crystal	space group	system	method	remark	ionization potential (IP) [eV]	experiment
monoclinic magnesium metasilicate (MgSiO3)	No. 12	(100) surface plane, 15.6 Å thin film	HSE06@PBE	-	7.96	-
Li2ClBr	P4/mmm	(110) surface, 10.7 Å film	DFT (PBE)	-	6.89	-
trigonal Ge3C	No. 156	(11-20) surface plane, 3.6 Å thin film	vdW-DF-cx	-	4.52	-
hafnium(IV) oxide (HfO2)	-	film, in (001) orientation,, film thickness ~8 Å	HSE06 hybrid DFT	-	8.32	-
rhombohedral ordered AlP0.2As0.8	No. 160	(11-20) surface plane, 8.0 Å thin film	DFT (PBE)	-	5.43	-
InGa2P3	Cmc21	(110) surface, 11.7 Å film	HSE06@PBE	-	5.73	-
α-stannous selenide	-	two-dimensional (2D) nanosheet, 1-layer	LAK	-	4.29	SnSe (orthorhombic (GeS-type, Pnma)): ionisation energy = 4.92 eV ((100) face, XPS secondary cut-off)
ScInN2	-	(11-20) film, about 7 Å thick	RPBE	-	4.50	-
cubic gallium(III) antimonide	-	(110) surface plane, 13.0 Å thin film	DFT-LDA	-	4.60	ionisation energy = 4.76 eV (single crystal, (110) face, photoelectric threshold)
zincblende hafnium(IV) carbide	-	(110) surface plane, 3.6 Å thin film	HSE06 hybrid DFT	-	4.18	-
trigonal Hg3S2Te	No. 156	(11-20) surface plane, 4.4 Å thin film	DFT (PBE)	-	5.42	-
Al5P3As2	Imm2	(100) surface, 3.9 Å film	DFT (PBE)	-	5.85	-
rhombohedral ordered Si0.5Ge0.25Sn0.25	No. 160	(11-20) surface plane, H-capped slab of thickness 4.1 Å	DFT-LDA	-	5.10	-
ZrNCl	R-3m	sheet, 2 layers	r2SCAN+rVV10	-	6.86	-
indium monoantimonide-I	-	(110) surface plane, 18.8 Å thin film	HSE03	-	4.77	ionisation energy = 4.77 eV (single crystal, (110) face, photoelectric threshold)
rhombohedral Sb2SeTe2	No. 160	two-dimensional (2D) nanosheet, N = 3 layers	rev-vdW-DF2	doubtful	4.51	-
orthorhombic GaAlO3	No. 31	(100) surface plane, 10.7 Å thin film	PBE+D3(BJ)	doubtful: the cells may differ in a second way, such as a distortion that only some of them made, so their differences needn't come from the stated change	6.89	-
wurtzite carborundum	-	(10-10) surface plane, H-capped slab of thickness 10.7 Å	HSE06@PBE	-	5.53	-
ordered Ba0.5Sr0.5O	-	film, in (11-20) orientation,, t_film ≈ 8 Å, surface ∥ parent {110}_cubic, outermost Ba → Ca	HSE06@PBE	-	4.56	-
triclinic CuZn2As2O8	No. 2	(001) surface plane, 6.3 Å thin film	PBEsol0	-	9.45	-
InGaS2	P-3m1	sheet, 2 layers	HSE06@PBE	doubtful	6.81	-
trigonal ordered Cd0.5Hg0.5Se	No. 156	(11-20) surface plane, 8.7 Å thin film	DFT (PBEsol)	-	5.63	-
monoclinic Ge3SSeTe	No. 8	(010) surface plane, 10.0 Å thin film	HSEsol	-	5.35	-
trigonal ordered ZnSe0.5Te0.5	No. 156	(11-20) surface plane, 8.4 Å thin film	DFT (PBE)	-	5.54	-
CuSnO2	-	two-dimensional (2D) nanosheet	PBE+D3(BJ)	doubtful	4.69	-
gallium monoselenide (GaSe)	-	two-dimensional (2D) nanosheet, in-plane strain εxx = εyy = +2%	HSE06 hybrid DFT	-	6.15	-
orthorhombic LaSO	No. 64	(110) surface plane, 5.4 Å thin film	DFT (PBEsol)	-	3.99	-
monoclinic ordered Si0.5Ge0.5O2	No. 4	(100) surface plane, 13.2 Å thin film	DFT (PBE)	-	6.75	-
hexagonal magnesium monosulfide (MgS)	No. 186	(10-10) surface plane, 6.9 Å thin film	DFT (PBEsol)	-	6.24	-
PbCl2-type barium diiodide	-	(001) surface plane, 21.7 Å thin film	DFT (PBE)	-	5.81	-
hexagonal ordered Si0.5Sn0.5	No. 194	(0001) surface plane, H-capped slab of thickness 20.7 Å	PBE+D3	-	4.55	-
zincblende indium monophosphide	-	(110) surface plane, 12.6 Å thin film	HSE06@PBE	-	5.58	ionisation energy = 5.85 eV ((110) face, photoemission)